Simulation summary

We ran DFT-PBEsol on cubic strontium zirconate and found that its volume is 14.1 Å³/atom. Measurements on SrZrO3 (Pnma) find a volume of 13.79 Å³/atom (diffraction).
When trigonal S5 Se1 Sn3 in P3m1 is calculated with PET-MAD-S 1.6+D3(BJ) (machine-learned potential), the formation energy is -0.57 eV/atom.
We ran WC on cubic Au1 Ir1 in Pm-3m (remark: doubtful) and found that its mean Fermi velocity is 3.604 10⁵ m/s.
When cubic thallium chloride (TlCl) in Fm-3m is calculated with DFT-r2SCAN, the volume is 33.3 Å³/atom. When TlCl (Pm-3m) is measured, the volume is 29.68 Å³/atom (diffraction).